First-principles data

trigonal Zr2TiVS8 (P-3m1), chlorine-on-sulfur substitution (Cl_S) (site 1 of 4), substituted fraction x = 1/24 by r²SCAN+D3(BJ) => unit-cell edge length c 22.97 Å, average distance from the dopant site to its 3 nearest neighbors 2.637 Å
zircon LuVO4, phosphorus-on-oxygen substitution (P_O), dopant: P, 12.5% by hybrid DFT (HSE06) => unit-cell edge length c 6.301 Å, average distance from the dopant site to its nearest neighbor 2.184 Å, relative change in volume per atom 14.49 %
tetragonal Ca2Zn3Ga4Al (P-4m2), cadmium-on-aluminum substitution (Cd_Al), substituted fraction x = 1/4 by DFT (r2SCAN) (remark: doubtful: two programs disagree under PBEsol) => unit-cell edge length c 11.16 Å
orthorhombic Ba2CuGa3Ge4 (C222), zinc-on-gallium substitution (Zn_Ga) (4-fold site), substituted fraction x = 1/9 by DFT (r2SCAN) => unit-cell edge length c 10.24 Å, average distance from the dopant site to its 4 nearest neighbors 2.616 Å, relative change in volume per atom -0.595 %
Sb4Te3 (R-3m), Zr substituting for Sb (6-fold site), 1 in 16 by DFT (r2SCAN) (remark: doubtful) => unit-cell edge length c 43.94 Å
rhombohedral ZnBi2MnO6 (R3), aluminum-on-zinc substitution (Al_Zn), substituted fraction x = 1/4 by hybrid DFT (HSE06) => unit-cell edge length c 13.99 Å, average distance from the dopant site to its 6 nearest neighbors 1.970 Å, relative change in volume per atom 2.153 %
hexagonal W2MoTe6 (P-6m2), niobium-on-molybdenum substitution (Nb_Mo), substituted fraction x = 1/4 by r²SCAN+rVV10 (remark: doubtful) => unit-cell edge length c 21.97 Å
tetragonal TiIrGa5 (P4/mmm), mercury-on-gallium substitution (Hg_Ga) (11-fold site), substituted fraction x = 1/20 by DFT (r2SCAN) (remark: doubtful: the cells may differ in a second way, such as a distortion that only some of them made, so their differences needn't come from the stated change) => unit-cell edge length c 6.367 Å
rhombohedral BiGaO3 (R-3), sulfur-on-oxygen substitution (S_O), substituted fraction x = 1/24 by DFT (r2SCAN) (remark: doubtful) => unit-cell edge length c 20.99 Å
trigonal HgTe (P3221), cobalt-on-mercury substitution (Co_Hg), substituted fraction x = 1/12 by hybrid DFT (HSE06) => unit-cell edge length c 10.37 Å, average distance from the dopant site to its 2 nearest neighbors 2.652 Å, relative change in volume per atom -2.709 %
2H-BaNiO3 (P63/mmc), Ge substituting for O, 1 in 18 by DFT (r2SCAN) => unit-cell edge length c 4.994 Å, average distance from the dopant site to its 2 nearest neighbors 1.775 Å, relative change in volume per atom 3.568 %
NiAl2O4 (I41/amd), Ta substituting for Al, 1 in 8 by DFT-PBEsol => unit-cell edge length c 8.191 Å, average distance from the dopant site to its 6 nearest neighbors 2.024 Å, relative change in volume per atom 2.929 %
tetragonal TiNb3 (P4/mmm), scandium-on-niobium substitution (Sc_Nb) (next to 4 Nb and 4 Ti), dopant: Sc, 16.7% by DFT (r2SCAN) => unit-cell edge length c 3.305 Å, average distance from the dopant site to its 8 nearest neighbors 2.870 Å, relative change in volume per atom 2.680 %
tetragonal YbCuAs2 (P4/nmm) by DFT (r2SCAN) => unit-cell edge length c 9.744 Å; vs expt.: a = 3.842, c = 9.743 Å (diffraction)
layered hexagonal MgMoN2, scandium-on-magnesium substitution (Sc_Mg), dopant: Sc, 25% by DFT (r2SCAN) (remark: doubtful) => unit-cell edge length c 10.59 Å
r-BN (R3m), silicon-on-nitrogen substitution (Si_N), substituted fraction x = 1/32 by r²SCAN+rVV10 (remark: doubtful) => unit-cell edge length c 10.85 Å, relative change in volume per atom 11.94 %